DFT results

compound, symmetry, theory, minimum vertical QP gap in eigenvalue-only self-consistent GW with fixed W (evGW0) [eV], expt.
M-YTaO4, No. 15, evGW0 from r²SCAN, 6.78, band gap = 5.0 eV (transmittance)
CsRb5Mg5Br2Cl14, No. 107, evGW0 from r²SCAN, 8.14, -
LaBiIn2O6, No. 31, evGW0 from r²SCAN, 4.47, -
Ge2TeSe, P63mc, evGW0 from r²SCAN, 1.15, -
InSe, Pnnm, evGW0 from r²SCAN, 1.99, "InSe (rhombohedral, R3m): smallest direct gap = 1.35 eV"
Mg18GeSe6S13, No. 148, evGW0 from r²SCAN, 3.97, -
LaSbSiO6, No. 149, evGW0 from r²SCAN, 7.36, -
Ga2SbAs, I-42d, evGW0 from r²SCAN, 1.15, "GaAs0.5Sb0.5 (alloy, F-43m): band gap = 0.81 eV"
La4O4TeSe, No. 164, evGW0 from r²SCAN, 3.40, -